{"formula": "rhombohedral Li2AuCl", "sg": "R-3m", "xc": "HSE06", "calculated least direct gap [eV]": 0.78}
{"formula": "CaCrCl4", "sg": "I4/mcm", "xc": "r²SCAN+U+rVV10", "volume [Å³/atom]": 23}
{"formula": "cubic ZrO2", "observed": "band gap = 5.8 eV (cubic fluorite, indirect)", "xc": "HSE06", "calculated band gap [eV]": 5.0}
{"formula": "cubic MnPd3O4", "sg": "P-43n", "xc": "r²SCAN+U", "largest atomic moment [μB]": 4.21, "magnetisation [T]": 0.00, "size of the spin polarisation at Fermi level [%]": 0.0, "lead of parallel spins over the best other order [meV per magnetic atom]": -17}
{"formula": "CsCr3O8", "sg": "P-3", "xc": "r2SCAN", "remark": "the magnetic order is undecided", "largest atomic moment [μB]": 2.25, "magnetisation [T]": 0.18, "lead of parallel spins over the best other order [meV per magnetic atom]": 0.0}
{"formula": "monoclinic Pb2CdTeO6", "sg": "P2_1/c", "xc": "r2SCAN", "calculated band gap [eV]": 2.5}
{"formula": "Ca4CoO5", "sg": "R-3m", "xc": "r²SCAN+U", "remark": "the magnetic order is undecided", "largest atomic moment [μB]": 2.65, "magnetisation [T]": 0.27, "lead of parallel spins over the best other order [meV per magnetic atom]": 0.0}
{"formula": "tetragonal CeCo4B4", "sg": "P4_2/nmc", "observed": "volume = 10.13 Å³/atom (diffraction)", "xc": "PBE", "volume [Å³/atom]": 10}
{"formula": "tetragonal Li3PO2F4", "sg": "P-42_1m", "xc": "HSE06", "net moment [μB/atom]": 0.0}
{"formula": "RbCuBr3", "sg": "Pbcn", "xc": "r²SCAN+rVV10", "energy of formation [eV/atom]": -1.1}
{"formula": "monoclinic Cs3ScSiS5", "sg": "C2/m", "xc": "HSE06", "net moment [μB/atom]": 0.0}
{"formula": "monoclinic ordered HgSe0.25S0.75", "sg": "Pm", "xc": "r²SCAN+D4", "volume [Å³/atom]": 26}
{"formula": "tetragonal UPS", "sg": "I4/mmm", "observed": "UPS (P4/nmm): saturation moment per atom = 0.3467 μB (5 K, spontaneous moment from easy-axis magnetisation)", "xc": "r²SCAN+rVV10", "remark": "the magnetic order is undecided", "net moment [μB/atom]": 0.8}
{"formula": "Gd2CSe", "sg": "R-3m", "xc": "r2SCAN", "bulk modulus [GPa]": 98}
{"formula": "tetragonal Ni4BeB", "sg": "I422", "xc": "r2SCAN", "volume [Å³/atom]": 9}
{"formula": "cubic NaTl2LuF6", "sg": "Fm-3m", "xc": "HSE06", "volume [Å³/atom]": 17}
{"formula": "ZrZn", "sg": "Pm-3m", "case": "(210) surface", "xc": "r2SCAN", "surface energy [J/m2]": 2.0}
{"formula": "tetragonal KCoO2", "sg": "P4_12_12", "xc": "r²SCAN+U", "energy of formation [eV/atom]": -1.4}
{"formula": "NiB", "sg": "P63/mmc", "xc": "r2SCAN", "bulk modulus [GPa]": 254}
{"formula": "cubic ZnNiTe", "sg": "F-43m", "xc": "r²SCAN+rVV10", "net moment [μB/atom]": 0.0}
{"formula": "orthorhombic Ca3InSb3", "sg": "Pnma", "xc": "r²SCAN+rVV10", "calculated least direct gap [eV]": 0.43}
{"formula": "orthorhombic Sr2PbZrO5", "sg": "Ima2", "xc": "r2SCAN", "calculated band gap [eV]": 2.6}
{"formula": "triclinic LiGa2SbO6", "sg": "P1", "xc": "r²SCAN+U", "net moment [μB/atom]": 0.0}
{"formula": "orthorhombic GdBiCr2O6", "sg": "Pmc2_1", "xc": "r2SCAN", "calculated least direct gap [eV]": 2.55}